r²SCAN predicts that rhombohedral Cs1 In1 O2 (space group R-3m, #166) has a volume of 17 Å³/atom. HSE06 predicts that LaSnSiSb (space group Pmmm) has a volume of 25 Å³/atom. PET-OMat-S+D3(BJ) (machine-learned potential) predicts that rhombohedral H1 Na1 Se1 Zn1 (space group R-3m, #166) has a volume of 18 Å³/atom. WC gives tetragonal Al3 In1 P4 (space group P-4m2, #115) a volume of 22 Å³/atom. GFN1-xTB (tight binding) predicts that SnGeSi6 (space group R3) has a volume of 21 Å³/atom. HSE06 predicts that rhombohedral Ga3 Mn1 Ru4 (space group R-3m, #166) (remark: not the ground state) has a volume of 13 Å³/atom. PBEsol gives ScPt3Al2 (space group P4/mmm) a volume of 15 Å³/atom. PET-OMat-S (machine-learned potential) predicts that CaAlSi (space group P4/nmm) has a volume of 21 Å³/atom. r2SCAN+rVV10 predicts that orthorhombic Mn1 Ti3 (space group Immm, #71) (at 4.5 GPa) has a volume of 15 Å³/atom. LDA gives orthorhombic In1 Si1 Te4 Tl1 Zn1 (space group I222, #23) a volume of 27 Å³/atom. r²SCAN predicts that monoclinic Ca1 Cs1 Rb1 Se4 Th1 (space group P2/m, #10) has a volume of 34 Å³/atom. optB88-vdW predicts that diamond cubic Sn (+1% biaxial strain in the (111) plane) has a volume of 37 Å³/atom. In experiments on unstrained Sn (Fd-3m), the volume is 34.19 Å³/atom (diffraction). rVV10 predicts that hexagonal Ga2 S1 Te1 (space group P63mc, #186) (at 2 GPa) has a volume of 26 Å³/atom. HSE06 predicts that Sc3N2 (space group R-3m) has a volume of 14 Å³/atom. r2SCAN+D3(BJ) gives monoclinic In2 S5 Si2 Te1 (space group Cm, #8) a volume of 24 Å³/atom. r²SCAN predicts that NiAu3 (space group I4/mmm) has a volume of 16 Å³/atom. mBEEF gives tetragonal Mo1 Nb2 V1 (space group P4/mmm, #123) a volume of 16 Å³/atom. OFR2 gives rhombohedral As2 Ti1 Zr1 (space group R-3m, #166) a volume of 19 Å³/atom. PET-MAD-S 1.6 (machine-learned potential) gives wurtzite InP (space group P63mc) a volume of 26 Å³/atom. Experiment gives InP (F-43m) a volume of 25.41 Å³/atom (diffraction). r2SCAN+SOC predicts that tetragonal Cu1 N1 V2 Zr1 (space group P4/mmm, #123) has a volume of 13 Å³/atom. PBEsol predicts that BeHg4S4Te (space group R3m) has a volume of 25 Å³/atom. r2SCAN+D3(BJ) gives monoclinic H1 K1 S1 (space group P21/m, #11) a volume of 22 Å³/atom. r2SCAN+SOC predicts that trigonal Al3 As1 Bi3 Ga1 (space group P3m1, #156) has a volume of 30 Å³/atom. r²SCAN gives triclinic Al1 O1 P1 Te3 (space group P1, #1) a volume of 30 Å³/atom.